DFT results

- Cu4In3Sn3 in P3m1: MACE-MPA-0 (machine-learned potential) mean atomic volume 21.1 Å^3/atom
- C6HF5O in Cc: LDA mean atomic volume 10.1 Å^3/atom; vs measured: volume 12.02 Å³/atom (292 K, diffraction)
- BeHg3S4 in P-43m: PBEsol hole effective mass mh* harmonically averaged over directions 0.876 m_e, median energy of optical excitations 3.920 eV
- Sb5Te2 in I4/mmm: r²SCAN+D3(BJ) near-Fermi-level density of states (DOS, window half-width ≈ 0.2 eV) 0.410 states/eV per atom
- Cs2MoI3Br3 in P-3m1, (0001) biaxial strain, ε = -2%: r2SCAN total magnetic moment per atom 0.22 μ_B/atom
- Nb2Co2SiGe in P-4m2, -1.2% uniaxial strain along [001]: MACE-MPA-0 (machine-learned potential) mean atomic volume 15.5 Å^3/atom
- Fe6Pt5Ni in Immm: PBEsol total magnetic moment per atom 1.60 μ_B/atom
- MgAs2O6 in P-42_1m: PBEsol elastic tensor component C13 117.6 GPa, elastic tensor component C33 375.9 GPa, elastic tensor component C44 87.27 GPa
- Zr2MnZn in P4/mmm, 7.5 GPa: PBEsol+DMFT largest persistent d-electron local moment in the paramagnet 0.391 Bohr magnetons, largest instantaneous d-shell magnetic moment 1.917 Bohr magnetons, mass enhancement m*/m 1.228
- BaRhSO6 in P312: HSE06 largest local magnetic moment (spin contribution) 0.478 Bohr magnetons
- BaCaCu4O6 in P21/m: PBEsol (remark: doubtful: two programs disagree under PBEsol) hole effective mass mh* harmonically averaged over directions 1.480 m_e
- SrPtGa in P213: PET-OMat-S (machine-learned potential) VRH shear modulus G 13.28 GPa, Young's modulus (Voigt–Reuss–Hill average) 36.94 GPa, elastic tensor component C11 70.46 GPa, elastic tensor component C12 49.42 GPa, elastic tensor component C44 15.52 GPa, νH 0.391
- C2CuN2Se2 in C2/m, at 0.5 GPa: optB88-vdW near-Fermi-level density of states (DOS, window half-width ≈ 0.2 eV) 0.372 states/eV per atom, largest local magnetic moment (spin contribution) 0.000 Bohr magnetons
- K2PdZn2Cl8 in C2/m: r²SCANh computed minimum direct band gap 2.988 eV
- Mg2AuGaSe4 in I-42m: LDA computed minimum direct band gap 0.655 eV
- Cs4ZnCdSb2H2 in Pm: HSE06 d_min(Cd–first shell) 1.870 angstrom, longest center-to-vertex distance in the Cd coordination polyhedron 1.870 angstrom
- MgLa3Fe in Pm-3m: r2SCAN lattice parameter a 5.336 angstrom, ρ_calc 5.432 g/cm³, avg. NN distance rNN 2.889 angstrom
- TiSHCl in R3m, +1.6% biaxial strain in (0001), no Poisson relaxation: LDA hole effective mass mh* harmonically averaged over directions 1.391 m_e, E_strain 5.370 meV/atom, mean biaxial stress (tension positive) 3.935 GPa
- PtPd3 in Cmmm: PBEsol near-Fermi-level density of states (DOS, window half-width ≈ 0.2 eV) 1.990 states/eV per atom, mean carrier speed at the Fermi energy 2.737 10⁵ m/s, VRH shear modulus G 63.10 GPa, Young's modulus (Voigt–Reuss–Hill average) 173.2 GPa, νH 0.373, polycrystalline longitudinal sound velocity 4.615 km/s
- NiSi in C2/c: SevenNet-l3i5 (machine-learned potential) formation energy -0.33 eV atom⁻¹; vs measured: NiSi (Pnma): formation enthalpy -20.6 kcal/mol (298 K)
- Mn2Al3Ga3 in C222: HSE06 total magnetic moment per atom 0.91 μ_B/atom
- In4NP2As in Pm, -2% biaxial strain in the (100) plane: r2SCAN E_strain 9.689 meV/atom, mean biaxial stress (tension positive) -3.294 GPa
- Sn2BiSbSe5 in Cmc21: SCAN (remark: doubtful: the gap is so narrow that the bands may be crossed or inverted) computed minimum direct band gap 0.348 eV
- In5AlGa2PAs7 in Pm, (100) biaxial strain, ε = -1.5%: LDA computed band gap 0.00 eV
- K2LaYO4 in P2/m: LDA onset of the high-absorption region (α ≥ 10/μm) 4.213 eV, optical reflectance for 589 nm light 11.89 %, index of refraction n for 589 nm light 2.053, 589 nm extinction coefficient 0.000, index of refraction n for 193 nm light 2.097, 193 nm extinction coefficient 1.022
- IrRh6In in P4/mmm: PET-OMAD-S (machine-learned potential) elastic tensor component C44 138.6 GPa, νH 0.281, polycrystalline longitudinal sound velocity 5.641 km/s, vt (polycrystal) 3.115 km/s, ΘD (elastic) 426.8 K
- beta-PbO, +2% uniaxial strain parallel to [010]: HSE06 onset of the high-absorption region (α ≥ 10/μm) 3.509 eV, optical reflectance for 589 nm light 18.05 %, index of refraction n for 589 nm light 2.477, 589 nm extinction coefficient 0.000, index of refraction n for 193 nm light 1.887, 193 nm extinction coefficient 1.440; vs measured: unstrained PbO (Pbcm): refractive index 2.61 (mineral optics)
- TaTcIrIn in P4_2/mmc: PET-OMAD-S (machine-learned potential) mean atomic volume 16.0 Å^3/atom
- ZnY2Pd3 in P4/mmm, +1% biaxial strain in the (001) plane: r2SCAN mean atomic volume 19.2 Å^3/atom
- HfAgF6 in P4/mmm, P4/mmm order with 67% unlike pairs: PET-OMAD-S (machine-learned potential) mean atomic volume 18.4 Å^3/atom
- SbAlO3 in Cm: OFR2 hole effective mass mh* harmonically averaged over directions 0.956 m_e
- L12-ordered CoPt3: HSE06 near-Fermi-level density of states (DOS, window half-width ≈ 0.2 eV) 0.444 states/eV per atom, spin polarization P close to the Fermi level 11.94 %, largest local magnetic moment (spin contribution) 2.421 Bohr magnetons; vs measured: ordered moment 1.64 μB (L1_2 ordered, for Co, bulk, chemically ordered, polarized neutron scattering)